First-principles data

compound	symmetry	system	method	remark	result	measured
Y6Bi5Te	C2/m	(010) surface, 6.6 Å film	DFT (PBEsol)	-	DOS within ~0.2 eV of E_F 0.572 states/eV per atom	-
RhNiP	P-62m	(10-10) surface, 20.4 Å film	vdW-DF3-opt1	-	E_vac − E_F 5.2 eV	-
Sr2MgS2I2	I4/mmm	-	N12	-	elastic stiffness c33 47.59 GPa; elastic stiffness c44 14.24 GPa; Γ-point frequency of the computational cell's topmost phonon branch 384.2 cm⁻¹; Poisson's ratio (Hill) 0.266; polycrystalline longitudinal elastic wave velocity v_l 3.802 km s⁻¹; transverse sound velocity v_t of the polycrystalline aggregate 2.146 km s⁻¹	-
Ti2W10AlCu3	Fmm2	-	SevenNet-0 (machine-learned potential)	-	formation energy -0.1 eV per atom	-
BeO	P63/m	neutral H_i defect, 36-atom cell	hybrid DFT (HSE06)	-	calculated maximum gap around the Fermi energy 5.125 eV; calculated energy gap between occupied and unoccupied states 5.125 eV; net spin magnetic moment per cell 1 μ_B; largest local spin magnetic moment μ_spin 0.379 μ_B	undoped BeO (wurtzite, P63mc): band gap = 10.6 eV
Y2CuSe(1 0 0) slab	Cmcm	7.7 Å film	hybrid DFT (HSE06)	-	calculated E_gap 0.0 eV	-
YFeF6(1 0 0) slab	C2/m	10.5 Å film	DFT (PBEsol)	-	net magnetization 0.6 μ_B/atom	-
SrSn4(1 1 0) slab	Cmcm	18.3 Å film	hybrid DFT (HSE06)	doubtful	DOS within ~0.2 eV of E_F 0.420 states/eV per atom	-
RhCo3Ni2	P3m1	(11-20) surface, 7.6 Å film	hybrid DFT (HSE06)	doubtful: the run may have ended in a false, metastable or unconverged electronic or spin state	net magnetization 1.4 μ_B/atom	-
Si2CN4	Pc	Cr_Si defect, 1 in 8	hybrid DFT (HSE06)	-	substitution energy E_sub 3.1 eV	-
La2IrPd(1 1 0) slab	P4/mmm	10.1 Å film	BLYP	-	DOS within ~0.2 eV of E_F 0.635 states/eV per atom	-
ScTiIr	P31m	Hf_Ti defect, 1 in 9	MACE-MPA-0 (machine-learned potential)	-	substitution energy E_sub 0.0 eV	-
ordered In0.5Ga0.5AlO3(0 0 1) slab	C2/c	10.4 Å film	hybrid DFT (HSE06)	-	calculated E_gap 3.3 eV	-
ZrTaSi	P4/nmm	-	hybrid DFT (HSE06)	doubtful	DOS within ~0.2 eV of E_F 0.302 states/eV per atom	-
Mg3Y3RhPd2	P31m	neutral Mg interstitial, 27-atom cell, from the pure elements	hybrid DFT (HSE06)	doubtful: it includes the strain energy of another functional's geometry	formation energy E_f 2.7 eV	-
MgLa5Sc2	I4mm	-	DFT (r2SCAN)	-	DOS within ~0.4 eV of E_F 1.194 states/eV per atom	-
Ti5Ge	Cmmm	-	WC	-	DOS within ~0.2 eV of E_F 1.123 states/eV per atom	-
ordered Hg0.375Zn0.625S0.625Se0.375	P3m1	neutral V_Hg defect (site 3 of 3), 48-atom cell	r2SCANh	-	calculated energy gap between occupied and unoccupied states 0.000 eV	-
ordered GeS1.5Se0.5	Cm	I_Se defect, 1 in 6	DFT (r2SCAN)	-	net spin magnetic moment per cell 1 μ_B; largest local spin magnetic moment μ_spin 0.124 μ_B	-
Sr2SiS4	P21/m	Te_S defect (site 2 of 3), 1 in 16	TASK	-	calculated maximum gap around the Fermi energy 3.912 eV; calculated energy gap between occupied and unoccupied states 3.912 eV	Sr2SiS4 (P21/m): optical gap = 4.35 eV (roughly, the onset of absorption, at an unstated temperature, by diffuse reflectance, on a powder)
Mo2PtC(10-10) slab	P-3m1	10.0 Å film	DFT-LDA	doubtful: it includes the strain energy of another functional's geometry	surface energy γ 2.4 J m⁻²	-
Nb4Mo3Cr(1 1 0) slab	P4/mmm	9.0 Å film	SOGGA	doubtful	DOS within ~0.2 eV of E_F 0.892 states/eV per atom	-
MoCoNi2Si5	I-4m2	-	PET-OMat-S (machine-learned potential)	-	Voigt–Reuss–Hill shear modulus 57.53 GPa; Hill-averaged Young's modulus 154.7 GPa; elastic stiffness c11 239.8 GPa; elastic stiffness c12 115.1 GPa; elastic stiffness c13 139.8 GPa; elastic stiffness c33 225.3 GPa	-
Ca2CoPt3Si4	P-4m2	neutral Ca_i defect, 30-atom cell, from the pure elements	DFT-LDA	doubtful: it includes the strain energy of another functional's geometry	formation energy E_f 1.7 eV	-